Computed values

Within PET-MAD-S 1.6 (machine-learned potential), Cs2SrF4 [I4/mmm] (at 2 GPa) is found to have a volume of 22.8 Å³/atom.

Within PBEsol, CoPtCu [#129] is found to have a volume of 12.4 Å³/atom.

Within PET-OMAD-S (machine-learned potential), full-Heusler LiPd2Ge is found to have a volume of 13.4 Å³/atom.

Within r²SCAN, IrCo [#70] is found to have a volume of 12.6 Å³/atom.

Measurements on unstrained HfO2 (P21/c) find a volume of 11.53 Å³/atom (diffraction). rutile HfO2 [P42/mnm] (-2% biaxial strain in the (001) plane) was studied in TM, where its volume equals 12.1 Å³/atom.

Within PET-MAD-S 1.6 (machine-learned potential), Fr2Au6Se3S [Cm] is found to have a volume of 31.7 Å³/atom.

BeB2C2 [#58] was studied in PBEsol, where its volume equals 7.3 Å³/atom.

Within SevenNet-0 (machine-learned potential), LaLu3O6 [#146] is found to have a volume of 14.5 Å³/atom.